Computed values

| Compound | Space group | System | Functional | Result | lab value |
|---|---|---|---|---|---|
| SrRuP | P213 | - | GGA-PBE | atomic volume 22 Å³ per atom | - |
| Fe3(OH)Cl5 | P31m | - | r²SCAN+rVV10 | total magnetic moment per atom 0.0 μ_B/atom | - |
| Na5VO4F2 | P21 | - | DD-r²SCANH | DD-r2SCANH minimum direct gap minus fundamental gap 0.11 eV | - |
| TaRuAs | F-43m | - | GGA-PBE | atomic volume 18 Å³ per atom | - |
| LuB2C4 | Pmma | - | r²SCAN | ρ 5.99 g/cm³; cohesive energy 7.01 eV/atom; D(E_F) 0.112 per eV per atom | - |
| SnO | Pbca | - | r²SCAN+rVV10 | ρ 5.72 g/cm³; energy relative to the most stable decomposition products 63 meV per atom; cohesive energy 4.56 eV/atom | SnO (P4/nmm): cohesive energy 837.1 kJ/mol (atomisation enthalpy at 298 K); SnO (tetragonal, PbO (red) type, P4/nmm): density 6.4 g/cm³ (X-ray) |
| FeCl3 | P63/mcm | - | r²SCAN+rVV10 | heat of formation -1.1 eV/atom | FeCl3 (R-3): formation enthalpy -400 kJ/mol (298 K) |
| NiZr3Te6 | P-1 | - | r²SCAN | total magnetic moment per atom 0.0 μ_B/atom | - |
| senarmontite (Sb2O3) | - | - | a Pourbaix diagram (r²SCAN+D4, with tabulated energies of ions and oxides) | highest atomic fraction in aqueous or gaseous species (excluding O and H atoms) at pH 1 over the potential range −0.7 to 0.7 V 100 %; volume ratio of oxygen-containing solid products to the parent phase at its least stable potential between −0.7 and 0.7 V at pH 1 0.0; worst-case Pourbaix instability (pH = 1, E = −0.7 to 0.7 V) 1.25 eV/atom | - |
| SrLa2Se4 | I-42d | - | r²SCAN+rVV10 | total magnetic moment per atom 0.0 μ_B/atom | - |
| RhIrB2 | P-6m2 | - | r²SCAN | ρ 12.44 g/cm³; cohesive energy 6.49 eV/atom; D(E_F) 0.428 per eV per atom | - |
| Ta2V3Be | P63/mmc | - | r²SCAN | total magnetic moment per atom 0.0 μ_B/atom | - |
| cubic Laves phase YbIr2 | - | - | GGA-PBE | maximum local magnetic moment 0.18 Bohr magnetons; saturation magnetization 0.05 T; Fermi-level spin polarization magnitude 36 %; energetic preference for ferromagnetism over the lowest-lying alternative ordering 0.0 meV per magnetic atom | - |
| KAgZnF4 | I4mm | - | HSE | atomic volume 15 Å³ per atom | - |
| SbSBrCl6 | P-1 | - | r²SCAN+D4 | heat of formation -0.6 eV/atom | - |
| Cs2CaMgBi2 | Pccm | - | r²SCAN+rVV10 | heat of formation -0.8 eV/atom | - |
| LaLuAl2O6 | R32 | - | r²SCAN | atomic volume 10 Å³ per atom | - |
| LiPdBe | P4/nmm | - | r²SCAN | compression modulus 53 GPa | - |
| RbLuTe2 | P-3m1 | - | HSE | calculated VBM–CBM gap 2.1 eV | - |
| Ru7B3 | P63mc | compare: mixture | DFT-LDA | volume in the local-density approximation 10.99 Å³ per atom; LDA formation energy -0.125 eV/atom | volume 11.37 Å³/atom (diffraction) |
| TlAgSe | P21/m | - | optB86b-vdW | ρ 8.28 g/cm³; energy relative to the most stable decomposition products 54 meV per atom | TlAgSe (TiNiSi type, Pnma): density 8.93 g/cm³ (X-ray diffraction) |
| ScTeCl | Pmmn | - | GGA-PBE | ρ 3.56 g/cm³; energy relative to the most stable decomposition products 29 meV per atom; cohesive energy 4.28 eV/atom | - |
| NbTe2 | P-3m1 | - | r²SCAN+D4 | ρ 6.95 g/cm³; energy relative to the most stable decomposition products 33 meV per atom; D(E_F) 0.68 per eV per atom | NbTe2 (C2/m): density 7.6 g/cm³ |
| HfN | P63/mmc | - | r²SCAN | compression modulus 273 GPa | HfN (rock salt, Fm-3m): bulk modulus 306 GPa |